Simulation summary

When LaAl2Si2 [P-3m1] (+2% biaxial strain in the (0001) plane) is calculated with GGA-PBEsol, the density of states within about 0.2 eV of the Fermi level is 0.382 states/eV per atom, the energy relative to the unstrained cell is 6.044 meV/atom and the mean in-plane stress, positive in tension is 2.211 GPa.
We ran r²SCAN on TaNbAu intermetallic [#129] and found that its density of states within about 0.2 eV of the Fermi level is 0.660 states/eV per atom, its Drude plasma energy (mean over directions) is 4.733 eV, its Drude plasma energy (in the basal plane) is 4.920 eV, its Drude plasma energy (along c) is 4.336 eV, its resistivity times mean free path, ρλ (mean over directions) is 11.29 10⁻¹⁶ Ω m² and its resistivity times mean free path, ρλ (in the basal plane) is 10.23 10⁻¹⁶ Ω m².
We ran GGA-PBEsol on cesium rubidium copper phosphide (Cs3RbCu2P2) [#6] and found that its energy of formation is -0.29 eV per atom.
We ran GGA-PBEsol on EuCuSF [#129] and found that its largest spin moment on one atom is 6.712 μB.
We ran DD-r²SCANH on aluminum niobate [#216] (under an applied pressure of 4 GPa) and found that its calculated smallest direct gap is 9.286 eV.
We ran GGA-PBEsol on vanadium tantalum niobium carbide (V3Ta2NbC6) [#99] and found that its elastic constant C33 is 642.5 GPa, its elastic constant C44 is 177.0 GPa, its Poisson's ratio (Hill average) is 0.225, its longitudinal speed of sound in a polycrystal is 8.030 km/s, its transverse speed of sound in a polycrystal is 4.786 km/s and its elastic Debye temperature is 731.8 K.
When HfIrGa intermetallic [#216] is calculated with vdW-DF2, the calculated band gap is 0.00 eV.
When Cs2PoBrCl5 [#107] (+1% isotropic strain within the (100) plane) is calculated with GGA-PBEsol (remark: without LO-TO splitting), the top optical phonon is 272 cm⁻¹.
We ran r²SCAN on 2H-BaNiO3 [P63/mmc] (-2% uniaxial strain along [0001]) and found that its lowest optical phonon at the zone centre (negative if imaginary) is 52.50 cm⁻¹.
We ran rVV10 on ZrMoGeS6 [#156] and found that its lowest optical phonon at the zone centre (negative if imaginary) is 28.38 cm⁻¹.
We ran r²SCAN on Sc4In3GaO12 [P-1] and found that its volume is 11.5 Å³ per atom.
When Cd2Mg3S2Te3 [R3m] (+2% biaxial strain in the (0001) plane) is calculated with PET-MAD-S 1.6 (machine-learned potential), the volume is 30.6 Å³ per atom.
When BaCuGa intermetallic [#187] is calculated with vdW-DF3-opt1, the density of states within about 0.2 eV of the Fermi level is 0.821 states/eV per atom and the mean Fermi velocity is 4.002 10⁵ m/s.
When CaTlO6Br [#149] (with the lattice vectors of CaTlO6I) is calculated with r²SCAN+D3(BJ)-ATM (remark: without LO-TO splitting), the top optical phonon is 617 cm⁻¹.
Measurements on unstrained HfO2 (monoclinic, P21/c) find a smallest direct gap of 5.61 eV (powder, 300 K, diffuse reflectance). We ran DD-RSH-CAM on t-hafnia (+4.5% strain along [001], no Poisson relaxation) and found that its calculated smallest direct gap is 7.483 eV.
We ran PET-OMat-S (machine-learned potential) on indium gallium sulfide (InGa2S2) [#160] and found that its volume is 22.1 Å³ per atom.